Computed values

zinc-blende BP (F-43m), -3.6% biaxial strain in the (111) plane, other dimensions held
functional: GW (G0W0 from PBE)
calculated minimum direct band gap: 3.737 eV
lab value: BP (F-43m): smallest direct gap = 4.25 eV (film, photo- and electroreflectance)

PbGeSi4 (Cm)
functional: HISS
calculated minimum direct band gap: 0.986 eV

RbNaZnS2 (#15)
functional: r²SCAN+D4+SOC
calculated minimum direct band gap: 2.973 eV

YCuS2 (#156), same cell size and shape as YCuSe2
functional: HSE06 hybrid DFT
calculated minimum direct band gap: 2.940 eV

Ti3Pt3Ge2C (I-4m2)
functional: rev-vdW-DF2
calculated minimum direct band gap: 0.712 eV

ordered In0.8Ga0.2Sb (#44)
functional: HSE06 hybrid DFT
calculated minimum direct band gap: 0.281 eV
lab value: In0.8Ga0.2Sb (alloy, F-43m): band gap = 0.23 eV (polycrystal, 300 K, electrical and optical)

CsTl2InBr4 (#10)
functional: DFT (PBEsol)
calculated minimum direct band gap: 1.931 eV

Mg2NaInSe4 (#8), same cell size and shape as Mg2AgInSe4
functional: r2SCAN meta-GGA
calculated minimum direct band gap: 1.589 eV